When SrGaAsO [P63mc] is calculated with r²SCAN with independent particles and r²SCAN's gap, where absorption reaches 1 per μm, the photon energy at which the absorption coefficient reaches 1 μm⁻¹ is 1.79 eV.

When Zn2GeSe4 [I-42m] is calculated with r2SCAN, the electron effective mass m* is 0.49 mₑ.

We ran r2SCAN on Ga3Ge4P3 [Imm2] and found that its electron density-of-states effective mass is 0.65 mₑ, its smallest principal value of the conduction-band effective mass tensor is 0.14 mₑ, its electron effective mass in the heaviest direction is 0.40 mₑ, its vertical energy gap from the conduction band edge to the next band up is 0.68 eV, its hole density-of-states effective mass is 0.80 mₑ and its lowest hole effective mass in any crystal direction is 0.09 mₑ.

We ran a symmetry test for piezoelectricity on rhombohedral sodium hexafluoroarsenate(V) and found that its maximum piezoelectric energy-harvesting FOM (e31,f)²/(ε_0ε_r) is 0.0 GPa, its hydrostatic piezoelectric coefficient d_h is 0.0 pC/N, its maximum shear-mode piezoelectric charge coefficient is 0.0 pC/N and its max. thickness-shear k² is 0.0 %.

We ran anisotropic Eliashberg theory in PBEsol on LiTi2Zn2Al [P4/mmm] and found that its T_c (aniso. Eliashberg) is 0.0 K.

When wurtzite manganese monoxide is calculated with HSE06, the calculated direct band gap is 1.99 eV.

When Na2Sr3O4 [R-3m] is calculated with r²SCAN+rVV10, the magnetization M is 0.00 μ_B/atom.

We ran HSE06 on CdI2-type manganese diiodide and found that its calculated direct band gap is 3.71 eV. Measurements on MnI2 (P-3m1) find a band gap of 4.4 eV (film, 1 layer, scanning tunnelling microscopy and spectroscopy).

When CaHfS₃ (calcium hafnium sulfide) [No. 63] is calculated with r²SCAN+rVV10, the cell volume per atom is 21.1 Å³/atom.

When Na₂LiPd₃ [No. 166] is calculated with r2SCAN, the cell volume per atom is 17.4 Å³/atom.

When NaAg₂Sb [No. 63] is calculated with PBEsol, the square-wire resistivity ρ (w = 8 nm, T = 300 K) is 28.0 μΩ cm.

We ran RPBE on CaY₅As₄ [No. 164] (compare: mixture) and found that its V_0 (RPBE) is 29.08 Å³/atom and its ΔE_f (RPBE) is -1.168 eV atom⁻¹.

We ran r2SCAN on Sr4InGe3 [Imm2] and found that its degree of current spin polarization (negative when minority-spin dominated) is 0.0 %.

When LaF₃ (lanthanum trifluoride) [No. 194] is calculated with r2SCAN, the pressure dependence of the mean index of refraction d⟨n⟩/dP is 2.01 10⁻³ per GPa, the stress-optical constant C_max is 7.34 per TPa, the highest AO figure of merit for longitudinal acoustic waves is 1.16 10⁻¹⁵ s³/kg and the highest value of the Brillouin figure n⁷p²/(ρv) is 16.3 10⁻⁹ m² s/kg.

When SmNbO4 [P21/c] is calculated with HSE06 (remark: 4f levels left out), the calculated bandgap energy is 4.79 eV. Experimentally, SmNbO4 (monoclinic fergusonite, C2/c) has a band gap of 4.95 eV (powder, UV-vis diffuse reflectance).

We ran r²SCAN with independent particles and HSE06's gap on RbYCdSe₃ [No. 63] and found that its electronic contribution to the relative permittivity at the independent-particle level is 5.25, its constringence is 11.0, its spread of the absorption onset energy E_onset between polarisations is 0.07 eV, its photovoltaic efficiency limit for an absorber thickness of 500 nm is 3.6 % and its linear absorption coefficient at a wavelength of 589 nm is 0.00 per μm.

We ran r²SCAN, averaged at 300 K on orthorhombic germanium monoselenide and found that its average hole effective mass is 0.41 mₑ.

When Hf2O [P-3m1] is calculated with r2SCAN, the electrical resistivity of a square nanowire 8 nm wide at 300 K (r2SCAN) is 25.5 μΩ cm.

We ran r2SCAN on SrHgSn₂O₆ [No. 26] and found that its crystal density is 8.00 g/cm³ and its energy of cohesion is 4.42 eV atom⁻¹.

We ran r2SCAN on hexagonal diplatinum silicide and found that its average 700–1350 nm optical absorption per particle volume for a small spherical nanoparticle in water is 3.3 μm² per μm³ and its average 400–700 nm optical absorption per particle volume for a small spherical nanoparticle in water is 12.3 μm² per μm³.

We ran PBE on AcSiBr [No. 164] and found that its cell volume per atom is 32.9 Å³/atom.

We ran r²SCAN+rVV10 on HgSn2S5 [P21/m] and found that its VB1–VB2 splitting at the VBM is 0.47 eV, its smallest splitting between the lowest and next conduction bands near the conduction band minimum is 0.30 eV, its smallest separation ΔE_min to the next band for near-edge hole states is 0.27 eV, its lightest in-plane electron effective mass is 0.56 mₑ and its in-plane electron effective mass anisotropy ratio (max/min) is 1.5.

When PbSb₂S₄ [No. 166] is calculated with r2SCAN, the electron density-of-states effective mass is 0.43 mₑ, the smallest principal value of the conduction-band effective mass tensor is 0.19 mₑ, the electron effective mass in the heaviest direction is 5.08 mₑ, the vertical energy gap from the conduction band edge to the next band up is 0.95 eV, the hole density-of-states effective mass is 0.59 mₑ and the lowest hole effective mass in any crystal direction is 0.53 mₑ.

When RbCuPdTe₅ [No. 11] (temperature: 300, bands: hse06, carriers: electrons, doping: 19) is calculated with strained cells' levels (r²SCAN, without spin-orbit coupling), the conduction-band deformation potential is 0.8 eV.